When CPb8Si7 (R3m) (on the lattice of Sn8Si7C) is calculated with HISS, the calculated electronic band gap is 0.0 eV.

When Si2N2O (Cmc21) (+3.38% shear strain between [001] and [100]) is calculated with MS-PBEl, the calculated electronic band gap is 5.5 eV.

We ran HSE06 on YNb2Ni2 (I4/mmm) and found that its calculated electronic band gap is 0.0 eV.

We ran HSE06 on cubic perovskite BaNbO3 (Pm-3m) and found that its calculated electronic band gap is 0.0 eV.

We ran HSE06 on AuI4Li2Na (I-42m) (on the lattice of NaLi2AgI4) and found that its calculated electronic band gap is 3.5 eV.

We ran HSE06 on AsHKNa (P3m1) (on the lattice of KNaPH) and found that its calculated electronic band gap is 1.6 eV.

When ClHNa2O (P2_1/m) is calculated with MN12-SX, the calculated electronic band gap is 5.4 eV.

When Cu2VW (Cmmm) is calculated with r2SCAN, the calculated electronic band gap is 0.0 eV.

When MgY2HfO6 (R-3) is calculated with HISS, the calculated electronic band gap is 6.9 eV.

When BaGa2S2Se2 (Cccm) is calculated with HSE06, the calculated electronic band gap is 3.2 eV.

We ran HISS on CdMg5Se3Te3 (Pmm2) and found that its calculated electronic band gap is 0.7 eV.

When AlAs3GaY (C222_1) is calculated with PBEsol, the calculated electronic band gap is 0.9 eV.

When Ga5AlN6 (Cmmm) (+2% biaxial strain in the (001) plane) is calculated with HISS, the calculated electronic band gap is 2.4 eV.

We ran GAM on B2CoIr2Sc (Cccm) (-2% biaxial strain in the (010) plane) and found that its calculated electronic band gap is 0.0 eV.

We ran CAM-B3LYP+SOC on Al2BiLaO6 (R3) (+1% biaxial strain in the (0001) plane) and found that its calculated electronic band gap is 6.8 eV.

When wurtzite CdSe (P63mc) is calculated with HSE06, the calculated electronic band gap is 1.6 eV. Experiment gives it a band gap of 1.8 eV (0 K).

We ran evGW@r2SCAN on Au2F8LiNa (C2/m) (+3.6% biaxial strain in the (001) plane) and found that its calculated electronic band gap is 8.1 eV.

We ran mTASK on VZr2TiN4 (Cmmm) (remark: doubtful) and found that its calculated electronic band gap is 0.0 eV.

We ran WC on zinc-blende GaSb (F-43m) (+1.5% biaxial strain in the (110) plane) and found that its calculated electronic band gap is 0.0 eV. Experiment gives unstrained GaSb (F-43m) a band gap of 0.67 eV (298 K).

We ran M06-SX on AlGa2SbO7 (Cm) and found that its calculated electronic band gap is 4.1 eV.

When Al4As4GaInP2 (Cm) (+2% biaxial strain in the (100) plane) is calculated with LC-ωPBE, the calculated electronic band gap is 6.3 eV.

We ran r2SCANh+SOC on O4SnSr2 (Cmce) (at 2.5 GPa) and found that its calculated electronic band gap is 4.8 eV. Experimentally, O4SnSr2 (Cmce) at ambient pressure has an optical gap of 4.6 eV (roughly, at an unstated temperature, by optical absorption).

We ran r2SCANh on Br3CsIn (Imm2) (-4.5% biaxial strain in the (001) plane) and found that its calculated electronic band gap is 3.6 eV.

When Au4Ga3Hf4In (P-43m) is calculated with HSE06, the calculated electronic band gap is 0.7 eV.